Simulation summary

In experiments on CoS2 (Pa-3), the saturation moment per atom is 0.28 μB (bulk, printed per Co atom). cubic CoS2 (cobalt disulphide) in Pa-3 was studied in DFT-r2SCAN, where its magnetization M equals 0.3 μB/atom.

As measured, FeCO3 (R-3c) has a bulk modulus of 117 GPa (calcite structure, powder, 300 K, high-pressure XRD). siderite (ferrous carbonate) was studied in BEEF-vdW, Reuss's bound, as under hydrostatic pressure, where its bulk elastic modulus equals 93 GPa.

Ti2CS MAX phase was studied in B3LYP, where its stiffness matrix element C33 equals 365 GPa, its stiffness matrix element C44 equals 146 GPa and its stiffness matrix element C66 equals 104 GPa.

Within vdW-DF-cx, hexagonal Pr3Ga3Ge2O10S3 in P-62c is found to have a lattice parameter a of 10.065 Å and a lattice parameter c of 7.377 Å.